DFT results

Within PBEsol+U, Nb substituting for Ti in TiSiO4 (F-43m) (1 in 4) is found to have a net spin moment of the cell of 1 μB and a largest spin moment on one atom of 0.524 μB. Within r²SCAN+SOC, tetragonal BaCa4Zn(1 1 0) surface (P4/mmm, No. 123) (8.1 Å slab) (remark: doubtful) is found to have a density of states within about 0.2 eV of the Fermi level of 1.158 states/eV per atom. Within hybrid DFT (HSE06), neutral antisite Sc on the Ge sublattice in orthorhombic Sc3Fe4Ge2Si2 (Immm, No. 71) (supercell size: 33 atoms) (remark: not the ground state) is found to have a density of states within about 0.4 eV of the Fermi level of 0.387 states/eV per atom, a spin polarisation near the Fermi level of -17.14 %, a net spin moment of the cell of 27.87 μB and a largest spin moment on one atom of 2.913 μB. hexagonal Mg2Si(10-10) surface (P-62m, No. 189) (6.1 Å slab) was studied in rev-vdW-DF2, where its calculated band gap equals 0.00 eV. In the lab, bulk Mg2Si (Fm-3m) shows a band gap of 0.77 eV (extrapolated to 0 K). Within r²SCAN+rVV10, Pd substituting for Ir in Sr2IrNi (R3m) (1 in 7) is found to have a density of states within about 0.4 eV of the Fermi level of 1.011 states/eV per atom. PdAl4Si (R-3m) was studied in r²SCAN-L (remark: doubtful: it includes the strain energy of another functional's geometry), where its energy of formation equals -0.27 eV per atom. Ta substituting for Hf in HfIrCu4 (F-43m) (1 in 4) was studied in r²SCAN+SOC, where its density of states within about 0.4 eV of the Fermi level equals 0.547 states/eV per atom. Within DFT (PBEsol), substitutional Pt on the Co site in Hg2CuTi-type Mn2CoGe (site fraction 1/8) (remark: doubtful) is found to have a density of states within about 0.4 eV of the Fermi level of 0.754 states/eV per atom, a spin polarisation near the Fermi level of 66.77 %, a net spin moment of the cell of 25.01 μB and a largest spin moment on one atom of 2.676 μB. tetragonal Yb2Ni4SnPb (P4/mmm, No. 123) was studied in rMS-RPBEl (remark: doubtful), where its density of states within about 0.4 eV of the Fermi level equals 0.652 states/eV per atom. Within DFT (r2SCAN), the (101) surface of Sc3PtNi2 (P4/mmm) (12.0 Å film) is found to have a surface energy of 1.84 J/m². Within r²SCAN+SOC, hexagonal Ti2TaZn6 (P6/mmm, No. 191) is found to have a density of states within about 0.4 eV of the Fermi level of 0.620 states/eV per atom. trigonal V10Ge7 (P-31m, No. 162) was studied in r²SCAN+SOC, where its density of states within about 0.4 eV of the Fermi level equals 0.726 states/eV per atom.